First-principles data

Calculations on KO3Ta in No. 221 (applied [110]–[001] shear of +0.75%) with DD-RSH-CAM yield a computed Eg of 4.2 eV. In experiments on unstrained KO3Ta (perovskite, Pm-3m), the band gap is 3.5 eV (approximate).
Calculations on HfSe2 in No. 29 with RS-DDH yield a computed Eg of 1.2 eV. As measured, HfSe2 (P-3m1) has a band gap of 1.13 eV (n-type).
With r2SCAN, we obtain for TaV5 in P-3m1 a computed Eg of 0.0 eV.
With r2SCAN, we obtain for AlHfNi6 in No. 38 (lattice parameters set to HfPd6Al values) a computed Eg of 0.0 eV.
Calculations on Al7Ir5 in No. 156 with mBEEF yield a computed Eg of 0.0 eV.
Calculations on Fe2GeMn2Sc4Si3 in No. 6 ((010) biaxial strain, ε∥ = +3%, ε⊥ = 0) with PBEsol+DMFT yield a computed Eg of 0.0 eV.
With rMS-RPBEl, we obtain for IrNi5 in No. 189 (biaxial ε∥ = +0.75%, (0001) plane) a computed Eg of 0.0 eV.
Calculations on Ge2Bi2Te5 in Cm (+0.8% biaxial strain in the (100) plane) with PBEsol (remark: doubtful: the gap is so narrow that the bands may be crossed or inverted) yield a computed Eg of 0.1 eV.
Calculations on Mn2Co2Al7 in C2/m (-1% biaxial strain in the (001) plane) with PBEsol yield a computed Eg of 0.0 eV.
With rev-vdW-DF2, we obtain for ClISc in No. 1 (ordered P1 structure) a computed Eg of 0.0 eV.
Calculations on MoSe2 in No. 187 (at a pressure of 2 GPa) with PBEsol+DMFT yield a computed Eg of 0.9 eV. When MoSe2 (P63/mmc) at ambient pressure is measured, the band gap is 1.09 eV.
Calculations on Ag2CaCl4 in No. 12 with HSE06 yield a computed Eg of 3.8 eV.
Calculations on SrSn2NiF8 in P2/m (on the lattice of SrCo2NiF8) with r2SCAN yield a computed Eg of 1.5 eV.
Calculations on Ba6O2PbSc in No. 123 (ordered P4/mmm structure with 67% unlike-atom pairs) with PBEsol yield a computed Eg of 0.0 eV.
With LDA, we obtain for Bi2O6U in No. 164 (biaxial ε∥ = +1.5%, (0001) plane) a computed Eg of 1.5 eV.
With TM, we obtain for B12Zr in No. 225 a computed Eg of 0.0 eV. In the lab, it shows a band gap of 0 eV (a metal, no gap).
With HSE06, we obtain for BGaP2 in No. 156 (biaxial ε∥ = -0.8%, (11-20) plane) a computed Eg of 0.7 eV.
With HSE06+D3, we obtain for CH4N2Se in No. 26 (applied [100]–[001] shear of +3.6%) a computed Eg of 4.0 eV.
Calculations on CaIn2Ir2 in No. 11 with LDA yield a computed Eg of 0.0 eV.
Calculations on Li7O6Ta in No. 146 ((10-10) biaxial strain, ε∥ = +1%, ε⊥ = 0) with HSE06 yield a computed Eg of 6.1 eV.
With PBEsol+SOC, we obtain for CuNpOP in No. 129 a computed Eg of 0.0 eV.
Calculations on Mo3Nb2Ta4 in No. 164 with r2SCAN+rVV10 yield a computed Eg of 0.0 eV.
Calculations on IrMnO4 in No. 10 (biaxial ε∥ = +2%, (100) plane) with HSE06 (remark: doubtful) yield a computed Eg of 0.0 eV.
Calculations on TiZr15 in No. 221 with PBEsol yield a computed Eg of 0.0 eV.